Computed values

cubic perovskite KNbO3; DFT-LDA; calculated E_gap 1.5 eV
rhombohedral intermetallic Fe4CoPb2 (space group R-3m, no. 166); r2SCAN meta-GGA (remark: doubtful: it includes the strain energy of another functional's geometry); enthalpy of formation 0.4 eV atom⁻¹
tetragonal intermetallic Ti3Mo4 (space group I4/mmm, no. 139), (001) in-plane biaxial strain of -0.8%; HSEsol; calculated E_gap 0.0 eV
orthorhombic SeO2 (space group Pmc2_1, no. 26), 4 GPa; PET-OMAD-S+D3(BJ) (machine-learned potential); volume 12 Å^3/atom [experiment: SeO2 (P42/mbc) at ambient pressure: volume = 14.58 Å³/atom (139 K, diffraction)]
monoclinic Ga2Si2O7 (space group C2/m, no. 12); r2SCAN meta-GGA; B_0 191 GPa
tetragonal intermetallic LiZrCoPb (space group P4_222, no. 93); PBEsol+DMFT; largest paramagnetic-state d-shell local moment at long times 0.562 μ_B; max. instantaneous d moment 1.469 μ_B; ratio of the quasiparticle effective mass to the band mass 1.738
monoclinic indium gallium aluminum antimonide (InGa3AlSb5) (space group Cm, no. 8); r2SCAN meta-GGA; enthalpy of formation -0.2 eV atom⁻¹
orthorhombic Li2HgSnS2Se2 (space group Fmm2, no. 42); DFT-LDA; calculated E_gap 0.9 eV